{"compound": "TiWCr2C2", "space_group": "P4mm", "system": "+1.5% uniaxial strain along [110]", "method": "PBEsol", "average volume per atom [A^3/atom]": 11}
{"compound": "cubic magnesium monoxide", "space_group": "No. 225", "system": "(111) in-plane biaxial strain of +1.2%", "method": "RPBE", "average volume per atom [A^3/atom]": 10, "measured": "unstrained MgO (Fm-3m): volume 9.28 Å³/atom (77 K, diffraction)"}
{"compound": "LaFePtGe2", "space_group": "I-4m2", "method": "PBE", "average volume per atom [A^3/atom]": 19}
{"compound": "trigonal SnZr2CGe2", "space_group": "No. 156", "method": "LDA", "average volume per atom [A^3/atom]": 21}
{"compound": "rhombohedral ordered InP0.875As0.125", "space_group": "No. 146", "system": "-1.2% uniaxial deformation along [0001]", "method": "PBE+D3", "average volume per atom [A^3/atom]": 24}
{"compound": "orthorhombic Ba2SrTi3O9", "space_group": "No. 25", "system": "-0.5% uniaxial deformation along [100]", "method": "SevenNet-l3i5+D3(BJ) (machine-learned potential)", "average volume per atom [A^3/atom]": 13}
{"compound": "tetragonal Zr2HgN2", "space_group": "No. 99", "method": "PBE", "average volume per atom [A^3/atom]": 20}
{"compound": "monoclinic ordered Hf0.75Zr0.25Se2", "space_group": "No. 10", "system": "(100) in-plane biaxial strain of +0.75%", "method": "PBE+D3(BJ)", "average volume per atom [A^3/atom]": 25}